According to DFT (LDA), Sc$_2$YLaO$_6$ (Cm) ((001) plane strained biaxially by +2%, remaining dimensions unchanged) has a mean electron mass of 1.47 m_e.
At the DFT-PBEsol level, NiZr$_3$Si$_4$ (Pm) shows a volume of 16.4 Å³/atom.
At the optB86b-vdW level, hexagonal niobium diboride shows a density of states within about 0.2 eV of the Fermi level of 0.354 states/eV per atom and a mean Fermi velocity of 8.009 10⁵ m/s.
According to MACE-MPA-0 (machine-learned potential), ordered Mg$_{0.2}$Zn$_{0.8}$O (Cm) ((100) plane strained biaxially by -3.6%) has a volume of 11.9 Å³/atom.
At the SevenNet-0 (machine-learned potential) level, tetragonal LaC2 (I4/mmm) (at 6 GPa) shows a lowest optical phonon at the zone centre (negative if imaginary) of 208.6 cm⁻¹.
At the DFT-PBEsol level, tetragonal lead titanate (P4mm) shows an energy of formation of -2.41 eV/atom. As measured, it has a formation enthalpy of -286.5 kcal/mol (distorted CaTiO3 type, 298 K).
At the DFT-PBE level, Al$_2$MnTa$_3$B (Fd$\bar{3}$m) shows a largest spin moment on one atom of 1.260 μB.
At the DFT-PBEsol level, LuMn4Al8 (I4/mmm) shows a volume of 14.2 Å³/atom.
At the MEAM (force field) level, Co3Cu2 (Immm) (+0.8% uniaxial strain along [100]) shows an energy relative to the unstrained cell of 0.461 meV/atom and a uniaxial stress, positive in tension of 1.580 GPa.
At the DFT-PBE level, NiCo$_3$Hf$_3$ (R$\bar{3}$) shows a lattice constant a of 11.67 Å and a lattice constant c of 5.281 Å.
At the DFT (LDA) level, Bi$_2$Pt$_2$ZrSr (R3m) shows a calculated band gap of 0.00 eV.
At the DFT-PBE level, calcium (Ca) (Fm$\bar{3}$m) (under 8 GPa pressure) shows a lattice constant a of 5.007 Å, a density of 2.120 g/cm³ and a mean distance to the nearest neighbour of 3.541 Å. As measured, Ca (α, Fm-3m) at ambient pressure has a density of 1.55 g/cm³ (300 K).
According to MACE-MPA-0 (machine-learned potential), Ti$_2$PbCaO$_6$ (Pmm2) has a lowest optical phonon at the zone centre (negative if imaginary) of 76.82 cm⁻¹.
At the PBE+U level, In$_2$Ni$_9$Gd (P4/mbm) shows a largest spin moment on one atom of 6.920 μB.
At the PET-OMat-S (machine-learned potential) level, TaNbWC3 (I4mm) shows a lowest optical phonon at the zone centre (negative if imaginary) of 93.33 cm⁻¹.
At the PET-OMat-S (machine-learned potential) level, TaHf$_2$ScO$_8$ (I$\bar{4}$) ((001) plane strained biaxially by +3%, remaining dimensions unchanged) shows an energy relative to the unstrained cell of 28.92 meV/atom and a mean in-plane stress, positive in tension of 12.81 GPa.
According to DFT-PBE, Cd4Mg2S3Se3 (P3m1) has a mean electron mass of 0.13 m_e.
At the SevenNet-l3i5+D3(BJ) (machine-learned potential) level, In$_4$Te$_2$SeS (P3m1) ((0001) plane strained biaxially by -4.5%) shows an energy relative to the unstrained cell of 23.73 meV/atom and a mean in-plane stress, positive in tension of -2.683 GPa.
At the DFT-PBEsol level, Sc$_4$CdZnSe$_8$ (C2) shows a mean electron mass of 1.22 m_e.
According to PW91, B2 ZnTi (Pm$\bar{3}$m) has a volume of 15.3 Å³/atom.
According to DFT-PBEsol, AlN (F-43m) (+0.75% biaxial strain in the (111) plane) (remark: without LO-TO splitting) has a top optical phonon of 645 cm-1. Measurements on AlN (F-43m) find a highest zone-centre phonon of 646 cm⁻¹ (film, infrared spectroscopic ellipsometry).
According to PET-OMat-S (machine-learned potential), InGa2Al3N6 (P3m1) (-3% uniaxial strain along [0001], other dimensions held) has an energy relative to the unstrained cell of 11.53 meV/atom and a uniaxial stress, positive in tension of -10.39 GPa.
According to DFT-PBE, PbAgGd (P6$_3$/mmc) has a volume of 25.5 Å³/atom.
At the DFT (LDA) level, Y$_4$LaN$_5$ (R$\bar{3}$m) ((0001) plane strained biaxially by +1%) shows a calculated band gap of 0.00 eV.
According to PBEsol+D3, Bi$_3$SbTe$_6$ (R$\bar{3}$m) (remark: doubtful: it includes the strain energy of another functional's geometry) has an energy relative to the Pm order of -0.053 meV/atom.
According to PW91+U, FeCaO$_2$ (P4/mmm) (constrained to the CaCuO$_2$ lattice) has a net moment of 0.99 μB/atom.
According to DFT-r2SCAN, Hf$_2$WSiO$_8$ (Pm) has a lattice constant a of 4.684 Å, a lattice constant b of 2.991 Å, a lattice constant c of 9.392 Å, a density of 8.794 g/cm³, a mean distance to the nearest neighbour of 1.922 Å and a β of the conventional cell of 90.09 °.
At the PET-OMAD-S (machine-learned potential) level, ordered Mg$_{0.5}$Zn$_{0.5}$O (P3m1) ((0001) plane strained biaxially by -1.5%) shows an energy relative to the unstrained cell of 3.500 meV/atom and a mean in-plane stress, positive in tension of -3.282 GPa.
At the DFT-PBEsol level, MoTi$_3$Si$_3$Ge (Pmm2) ((001) plane strained biaxially by +2.4%, remaining dimensions unchanged) shows a density of states within about 0.2 eV of the Fermi level of 0.631 states/eV per atom, an energy relative to the unstrained cell of 13.94 meV/atom and a mean in-plane stress, positive in tension of 6.756 GPa.
According to DFT-PBE, PbSbAsO$_6$ (P312) ((0001) plane strained biaxially by +1%) has a volume of 14.4 Å³/atom.
According to GW (G0W0 from PBE), magnesium oxide (MgO) (F$\bar{4}$3m) has a calculated band gap of 5.82 eV. Experiment gives MgO (rocksalt, Fm-3m) a band gap of 7.5 eV (direct).
According to r2SCAN+rVV10, Co$_7$Ir$_3$ (P3m1) has a net moment of 1.38 μB/atom.